DFT results

Tersoff (force field) gives 8H-SiC (P63mc) (+3% biaxial strain in the (0001) plane) an atomic volume of 10.9 A^3/atom. When unstrained SiC (8-layer polytype, P63mc) is measured, the volume is 10.34 Å³/atom (diffraction).
PBE gives orthorhombic AuPd<sub>9</sub>In<sub>2</sub> (Cmmm) (at p = 6 GPa) an atomic volume of 15.7 A^3/atom.
PBE gives monoclinic Ir<sub>2</sub>CoNi<sub>5</sub>Si<sub>8</sub> (Pm) (ε<sub>biax</sub> = +3% in the (001) plane) a d<sub>max</sub> from Si to its first coordination shell of 2.806 Å and an out-of-plane strain ε<sub>⊥</sub> for the (001) orientation of -2.855 %.
HSE06@PBE gives trigonal MgZn<sub>2</sub>Se<sub>3</sub> (P3m1) (at p = 2 GPa) a calculated bandgap energy of 2.52 eV.
PBEsol predicts that YNiBi (F-43m) (on the lattice of YPtBi) has a mean nearest-neighbour (NN) spacing of 2.879 Å and an avg. NN distance at the Ni site (8 neighbors) of 2.879 Å.
PBE gives monoclinic PtNiGeSi (P2<sub>1</sub>/m) an atomic volume of 14.6 A^3/atom.
PET-MAD-S 1.6 (machine-learned potential) predicts that trigonal ordered CdS<sub>0.75</sub>Te<sub>0.25</sub> (P3m1) (ε<sub>biax</sub> = -2.4% in the (0001) plane) has an atomic volume of 26.8 A^3/atom.
PW91 predicts that monoclinic Sb<sub>4</sub>GaVSe<sub>10</sub> (Cm) (remark: doubtful: it includes the strain energy of another functional's geometry) has an E<sub>f</sub> of -0.26 eV per atom.
PBE+D3(BJ) predicts that CuSiN2 (P-6m2) has an atomic volume of 10.8 A^3/atom.
PBE gives a sheet of BiSb3Te6 a conduction band minimum below the vacuum level of 4.42 eV.
r²SCAN predicts that orthorhombic ordered Hf<sub>0.5</sub>Zr<sub>0.25</sub>Ti<sub>0.25</sub>O<sub>2</sub> (C222) (ε<sub>biax</sub> = +1.5% in the (001) plane) has a calculated min. direct gap of 3.457 eV.
TPSS predicts that MnTiO3 (R3c) (at 8 GPa) has a highest spin moment of any atom of 3.942 Bohr magnetons. As measured, MnTiO3 (R3c) at ambient pressure has an ordered moment of 3.9 μB (for Mn, at 2 K, by neutron diffraction).
PW91 gives orthorhombic ordered In<sub>0.5</sub>Al<sub>0.5</sub>P<sub>0.75</sub>Sb<sub>0.25</sub> (Amm2) (chemically ordered, Imm2) (remark: doubtful: it includes the strain energy of another functional's geometry) a relative energy E<sub>rel</sub> (reference: Cmm2 ordering) of 8.499 meV atom⁻¹.
r²SCAN gives NaLaHfTiO6 (F-43m) an E<sub>f</sub> of -3.43 eV per atom.
PET-MAD-S 1.6+D3(BJ) (machine-learned potential) gives an isolated sheet of GeNBr an in-plane ⟨Y<sub>2D</sub>⟩ of 172.1 N/m.
rev-vdW-DF2 gives hexagonal Mn<sub>3</sub>Ni<sub>3</sub>AsP<sub>2</sub> (P-6) (ε<sub>biax</sub> = -1.2% in the (0001) plane) a calculated bandgap energy of 0.00 eV.
PBE gives monoclinic Hf<sub>2</sub>W<sub>5</sub>N<sub>7</sub> (C2/m) (in the Hf<sub>2</sub>Nb<sub>5</sub>N<sub>7</sub> lattice) a density of states N(E) averaged over approximately E<sub>F</sub> ± 0.4 eV of 0.320 states/eV per atom.
PBE+SOC predicts that rhombohedral SbAlP<sub>2</sub> (R3m) (remark: doubtful: it includes the strain energy of another functional's geometry) has an E<sub>f</sub> of -0.08 eV per atom.
r²SCAN gives orthorhombic ordered Ba<sub>0.5</sub>Sr<sub>0.5</sub>Hf<sub>0.5</sub>Ti<sub>0.5</sub>O<sub>3</sub> (Pmm2) (remark: doubtful) a harmonic average of the effective mass of holes over crystal directions of 1.294 m_0.
rev-vdW-DF2 predicts that orthorhombic ordered Sn<sub>0.5</sub>Ge<sub>0.5</sub>S (Pmn2<sub>1</sub>) (shear strain of +5.4% between the [001] and [100] directions) has a harmonic average of the effective mass of holes over crystal directions of 0.326 m_0, a ΔE vs. the undeformed cell of 8.485 meV atom⁻¹ and a shear stress of 2.199 GPa.
MS2 predicts that an isolated sheet of hafnium disulphide has a conduction band minimum below the vacuum level of 5.12 eV.
PBEsol gives tetragonal In<sub>2</sub>AlSb<sub>3</sub> (I-4m2) a Debye temperature from elastic constants of 217.8 K.
PBEsol predicts that chalcopyrite cadmium germanium arsenide has a softest optical mode frequency at q = 0 (negative if unstable) of 42.45 1/cm.
MACE-MPA-0 (machine-learned potential) gives GaAlNP (Pmm2) (-0.5% biaxial strain in the (010) plane) an atomic volume of 15.3 A^3/atom.
PBEsol gives Nb5As6 (P63/mcm) a density of states N(E) averaged over approximately E<sub>F</sub> ± 0.4 eV of 0.574 states/eV per atom.
PBE predicts that tetragonal aluminium arsenate (I-4) (ε<sub>biax</sub> = +1.6% in the (001) plane) has a m<sub>e</sub>* of 0.65 m_0.
PBE gives a sheet of Ga3Se2S (-1.5% biaxial strain in its plane) a mean nearest-neighbour (NN) spacing of 2.421 Å, a thickness d from the bottommost to the topmost atom of 4.986 Å, a min. Se–1NN distance of 2.474 Å and a d<sub>max</sub> from Se to its first coordination shell of 2.485 Å.
PBE gives LaF3 (Pnma) (+1% uniaxial strain along [100]) an atomic volume of 14.7 A^3/atom. In the lab, unstrained LaF3 (P-3c1) shows a volume of 13.69 Å³/atom (diffraction).
WC predicts that orthorhombic CdSnHg<sub>2</sub>Se<sub>4</sub> (Pmmm) has a density of states N(E) averaged over approximately E<sub>F</sub> ± 0.2 eV of 0.200 states/eV per atom.
HSE06 predicts that wurtzite aluminum nitride ([11-20] axis strained uniaxially by -1.5%) has a calculated bandgap energy of 5.67 eV. As measured, unstrained AlN (P63mc) has a band gap of 6.0 eV (direct).
r²SCAN predicts that an isolated sheet of ordered Sn<sub>0.5</sub>Si<sub>0.5</sub>SSe (ε<sub>biax</sub> = +1.5% in plane) has a ΔE vs. the undeformed cell of 5.453 meV atom⁻¹ and an average in-plane stress (tensile positive) of 1.565 N/m.
PET-OMat-S (machine-learned potential) gives W6PtAl (P-4m2) an E<sub>f</sub> of -0.01 eV per atom.